| Compound | Space group | Case | Functional | Remark | Result | experiment |
|---|---|---|---|---|---|---|
| Ga2SiSe | I-42d | - | r²SCAN | - | lattice constant a 5.679 Å; lattice constant c 11.48 Å; density 4.421 g/cm³; mean distance to the nearest neighbour 2.428 Å; shortest distance from Si to its first shell of neighbours 2.384 Å; longest distance from Si to its first shell of neighbours 2.384 Å | - |
| Zr3AgZn2 | P4/mmm | - | PBEsol | - | density 7.753 g/cm³; mean distance to the nearest neighbour 2.871 Å; lattice constant a 3.116 Å; lattice constant c 11.30 Å; mean distance from the Ag site to its 8 nearest neighbours 2.988 Å | - |
| RbNa2H3 | Immm | - | LDA | - | shear modulus (Hill average) 15.48 GPa; Young's modulus (Hill average) 37.68 GPa; Poisson's ratio (Hill average) 0.217; longitudinal speed of sound in a polycrystal 4.412 km/s; transverse speed of sound in a polycrystal 2.653 km/s | - |
| Sc2In2Y3N7 | R3m, #160 | - | PET-OMat-S (machine-learned potential) | - | bulk modulus 164 GPa | - |
| BaZnO2 (barium zincate) | Cmcm, #63 | - | rigid-ion Morse (force field) | - | volume 15 Å³ per atom | BaZnO2 (P3121): volume 17.00 Å³/atom (diffraction) |
| Cu5AgSi | P4/mmm, #123 | - | LDA | - | density of states within about 0.2 eV of the Fermi level 0.325 states/eV per atom | - |
| Hf3Al2B4 | R32 | - | r²SCAN | - | volume 12 Å³ per atom | - |
| SrAl2C2 | P-3m1 | - | LAK | - | electron effective mass 0.38 electron masses | - |
| SrCO3 (strontium carbonate) | R3m, #160 | under biaxial strain of -0.75% in the (11-20) plane | r²SCAN | - | energy relative to the unstrained cell 0.763 meV/atom; mean in-plane stress, positive in tension -0.910 GPa | - |
| TlTeH | P-1, #2 | under biaxial strain of +0.8% in the (100) plane | rVV10 | - | longest distance from H to its first shell of neighbours 0.753 Å | - |
| CaMgPH | R-3m, #166 | under biaxial strain of -1% in the (11-20) plane | MACE-MPA-0 (machine-learned potential) | - | volume 18 Å³ per atom | - |
| InGaAl2AsPSb2 | P1, #1 | - | MACE-MPA-0 (machine-learned potential) | - | formation energy -0.2 eV per atom | - |
| Eu2HfZrP4 | P2/m, #10 | - | PBEsol | not the ground state | formation energy -1.4 eV per atom | - |
| Hf2CAs | P63/mmc, #194 | - | PBEsol | - | lowest optical phonon at the zone centre (negative if imaginary) 77.46 cm⁻¹; resistivity from phonons at 300 K (in the basal plane) 35.60 μΩ cm; resistivity from phonons at 300 K (along c) 54.79 μΩ cm; electron-phonon coupling constant λ 0.710; electrons' mean free path at 300 K 3.386 nm | - |
| Na2NiZnO4 | P2/m, #10 | -2.4% [100] uniaxial strain | PET-MAD-S 1.6 (machine-learned potential) | - | volume 10 Å³ per atom | - |
| ScCu4Ga | F-43m | - | HSE06 | - | theoretical band gap 0.0 eV | - |
| GaAl3As3Sb | Cm, #8 | under biaxial strain of -0.5% in the (100) plane | HSE06 | - | longest distance from Al to its first shell of neighbours 2.643 Å; strain normal to the (100) plane 0.244 % | - |
| Au4Cd2Sn3BiSb2 | I-42m | - | r²SCAN | doubtful | density of states within about 0.4 eV of the Fermi level 0.351 states/eV per atom | - |
| RhSbSe | P213, #198 | 10 GPa | PET-OMat-S (machine-learned potential) | without LO-TO splitting | highest zone-center phonon 265 cm⁻¹ | - |
| ordered Hf0.75Zr0.25H2 | I4/mmm, #139 | - | PET-OMAD-S (machine-learned potential) | - | elastic constant C44 35.01 GPa; highest zone-centre vibration of the computed cell 1365 cm⁻¹; energy of mixing from ZrH2 and HfH2 in the I4/mmm structure 0.166 meV/atom; Poisson's ratio (Hill average) 0.413; longitudinal speed of sound in a polycrystal 4.327 km/s; transverse speed of sound in a polycrystal 1.666 km/s | - |
| Pt3Ni2In | P4/mmm | on the lattice of Pt3Ni2Au | r²SCAN | - | theoretical band gap 0.0 eV | - |
| Zr5Cd | Cmmm, #65 | - | LDA (VWN) | doubtful: the average over energy may be far from the value at the Fermi level itself, and can even change the other way | density of states within about 0.2 eV of the Fermi level 1.200 states/eV per atom | - |
| Li2ZnGeS2Se2 | C2, #5 | - | optB88-vdW | doubtful | hole mass (harmonic mean over directions) 0.585 m_e | - |
| Y2CuAgC | P4/mmm | - | HISS | - | lowest optical phonon at the zone centre (negative if imaginary) 67.68 cm⁻¹ | - |
| ordered Ga0.5Al0.5O | R-3m, #166 | uniaxial [1-100] strain of +2.4%, laterally clamped | HSE06 | without LO-TO splitting | highest zone-center phonon 716 cm⁻¹ | - |
| MgTaCo2 | P4/mmm, #123 | - | HSE06 | doubtful; without LO-TO splitting | highest zone-center phonon 270 cm⁻¹ | - |
| Zn3CdAs4P4 | P1 | - | r²SCAN | - | electron effective mass 0.24 electron masses | - |
| TaAg2Cu3 | P4mm, #99 | 16 GPa | LDA | - | volume 13 Å³ per atom | - |
| Al5As3Sb2 | Imm2 | - | BEEF-vdW | - | theoretical smallest direct gap 0.971 eV | - |
| Pb4SnTe5 | R-3m, #166 | - | MACE-MPA-0 (machine-learned potential) | - | formation energy -0.4 eV per atom | - |
| Ba2SrNSb | P4/mmm, #123 | same cell size and shape as Ba2SrNBi | PBEsol | without LO-TO splitting | highest zone-center phonon 135 cm⁻¹ | - |
| Ba2PtCuSb2 | P-6m2, #187 | - | LDA | - | formation energy -0.8 eV per atom | - |